Simulation summary

Q: What does r²SCAN+SOC give for MAX-phase GaNb$_2$C (+1% uniaxial strain along [0001])?
A: The mean atomic volume is 14 Å^3/atom.

Task: estimate the r²SCAN result for AuK$_5$Cl$_4$ in C2/m.
Answer: effective mass of electrons 0.85 m_e

Q: What does r²SCAN give for scheelite-type ZrSiO$_4$ (+1.5% biaxial strain in the (110) plane, other dimensions held) (remark: doubtful)?
A: The effective mass of electrons is 4.02 m_e.

Task: estimate the CHGNet 0.3.0+D3(BJ) (machine-learned potential) result for AlN in Fm-3m (+1.5% uniaxial strain along [001]).
Answer: mean atomic volume 8 Å^3/atom
Measurements on unstrained AlN (P63mc) find a volume of 10.43 Å³/atom (diffraction).

Q: What does HSEsol give for Ga2AlNAs2 in P3m1?
A: The computed energy gap is 0.0 eV.

Task: estimate the r²SCAN result for SnCe$_2$LaO in P4/mmm (remark: doubtful; without LO-TO splitting).
Answer: maximum zone-center phonon frequency (no LO-TO splitting) 355 cm⁻¹

Task: estimate the HSE12s result for TlGeSbBr6 in P312.
Answer: computed energy gap 2.7 eV

Task: estimate the PBEsol result for Ru$_6$Nb$_2$Ta$_3$Ti in P4mm.
Answer: lowest zone-center optical phonon frequency (negative if imaginary) 37.46 cm⁻¹